| Crystal | Symmetry | System | Theory | Remark | Result | experimental value |
|---|---|---|---|---|---|---|
| HfNbSe4 | P2/m | sheet, 2 layers | PBE+D3(BJ) | - | mean density of states in a window of roughly ±0.2 eV centred on E_F 0.429 states/eV per atom | - |
| Pt2GeSi | P21/m | (010) surface, 5.5 Å film | DFT-PBE | - | electron work function 4.75 eV | - |
| K2NaLiTa4O12 | Amm2 | - | SevenNet-l3i5 (machine-learned potential) | doubtful: the cell and its end members may not have kept one structure | mixing enthalpy with respect to Pmm2 KLiTa2O6 and Pmm2 KNaTa2O6 2.428 meV atom⁻¹ | - |
| cubic PbTe (110) surface | Fm-3m, no. 225 | 4.5 Å film | RPBE | - | conduction band minimum below the vacuum level 3.17 eV | PbTe (Fm-3m): electron affinity = 4.6 eV |
| WMoS2Se2 | Pm | sheet, 2 layers | DFT (LDA) | doubtful | conduction band minimum below the vacuum level 5.22 eV | - |
| Zn | Fm-3m | (001) surface, 3.8 Å film | DFT-PBEsol | doubtful: the k-mesh, or the interpolation on it, may be too coarse | mean density of states in a window of roughly ±0.2 eV centred on E_F 0.515 states/eV per atom | - |
| monoclinic NbO4Y (001) surface | P2/c, no. 13 | 10.5 Å film | DFT-PBEsol | - | conduction band minimum below the vacuum level 3.74 eV | - |
| HfZrO4 | Cmmm | neutral Zr vacancy, 24-atom cell | DFT-PBEsol | - | net spin magnetisation per cell 3.93 μB; largest local spin magnetic moment μ_spin 0.755 μB | - |
| Ga3AsSb2 | P3m1 | (11-20) surface, 8.5 Å film | PET-OMat-S (machine-learned potential) | - | E_surf 0.43 J/m^2 | - |
| tetragonal AgTi2 | I4/mmm, no. 139 | - | DFT-PBE | - | volume 17.3 Å³ per atom | - |
| monoclinic NbSi4W | C2/m, no. 12 | point defect Ga_Si (next to 2 Nb, 5 Si and 3 W), 8.33% Ga | DFT-PBE | - | lattice constant a 8.743 Å; b-axis lattice constant 3.259 Å; lattice parameter c 6.527 Å; average bond length at the dopant site (10 nearest neighbors) 2.694 Å; volumetric strain based on volume per atom 1.170 % | - |
| tetragonal Al2NiRu (110) surface | P4/mmm, no. 123 | 10.5 Å film | DFT-PBE | - | mean density of states in a window of roughly ±0.2 eV centred on E_F 0.520 states/eV per atom | - |
| trigonal LuO3Y | P3m1, no. 156 | - | HSE06@PBE | - | computed direct gap E_g,dir 5.960 eV | - |
| quartz (O2Si) | P3221, no. 154 | - | DFT-PBE | - | lattice constant a 5.029 Å; lattice parameter c 5.518 Å; density ρ 2.476 g/cm^3; mean NN distance 1.625 Å; shortest interatomic distance d_min 1.625 Å | a = 4.914, c = 5.405 Å (α-quartz), density = 2.649 g/cm³ (quartz, 298 K) |
| fcc Pd | - | - | DFT-PBEsol | - | volume 14.5 Å³ per atom | volume = 14.71 Å³/atom (diffraction) |
| KNdTe2 | R-3m | - | DFT-PBEsol | - | net magnetic moment μ 0.75 Bohr magnetons per atom | - |
| orthorhombic AgAs2CuTe2 (100) surface | Pmn21, no. 31 | 4.4 Å film | DFT-PBE | - | mean NN distance 2.491 Å; distance between the top and bottom atomic planes of the slab 2.978 Å; shortest interatomic distance d_min 2.358 Å | - |
| α-CaF2 (111) surface | - | 9.2 Å film | DFT (LDA) | - | computed band gap E_g 6.88 eV | bulk CaF2 (Fm-3m): band gap = 12.1 eV |
| trigonal BrY | P-3m1, no. 164 | atomically thin sheet, 1 layer | rVV10 | - | cleaving energy 0.29 J/m^2 | - |
| CdZn2S3 | I-4m2 | - | DFT (LDA) | - | enthalpy of formation -0.81 eV atom⁻¹ | - |
| fluorite-type CoSi2 (111) surface | Fm-3m, no. 225 | 6.1 Å film | MACE-MPA-0 (machine-learned potential) | - | E_surf 1.47 J/m^2 | - |
| monoclinic ordered In0.75Ga0.25S | Pm, no. 6 | - | DFT-PBEsol | - | In–neighbour distance averaged over the 4 closest atoms 2.591 Å; Ga–neighbour distance averaged over the 4 closest atoms 2.438 Å | - |
| monoclinic HfNbO8TiZr | P2, no. 3 | - | DFT (r2SCAN) | doubtful: it includes the strain energy of another functional's geometry | enthalpy of formation -3.36 eV atom⁻¹ | - |
| AlIn | P4/mmm | - | DFT-PBEsol | doubtful: the cell and its end members may not have kept one structure | mixing energy relative to Al and In in the Fm-3m structure 150.9 meV atom⁻¹ | - |
| rock-salt CTa (110) surface | - | 7.9 Å film | DFT-PBEsol | - | E_surf 3.70 J/m^2 | CTa (phase not stated): mean surface energy = 1.29 J/m² (1373 K) |
| 1T-HfS2 | - | atomically thin sheet, 1 layer | GLLB-SC | - | directional harmonic mean hole mass ⟨1/m_h*⟩⁻¹ 0.297 mₑ | - |
| brucite-type CdH2O2 | - | atomically thin sheet, 2 layers | PBE+D3(BJ) | - | m_e* 0.34 mₑ | - |
| BiSbTe3 | P21/m | - | HSE06@PBE | - | computed band gap E_g 0.61 eV | - |
| Co4CuSi7 | P-43m | - | rev-vdW-DF2 | doubtful: it includes the strain energy of another functional's geometry | enthalpy of formation -0.35 eV atom⁻¹ | - |
| In4P2AsSb | Pm | - | DFT (LDA) | doubtful: it includes the strain energy of another functional's geometry | enthalpy of formation -0.14 eV atom⁻¹ | - |
| orthorhombic AsB3P2 | Imm2, no. 44 | point defect S_As, 1 in 5 | PET-OMat-S (machine-learned potential) | - | substitution energy 0.47 eV | - |
| ReGe2 | C2/m | (100) surface, 4.0 Å film | r2SCAN+D3(BJ) | doubtful: it includes the strain energy of another functional's geometry | E_surf 1.99 J/m^2 | - |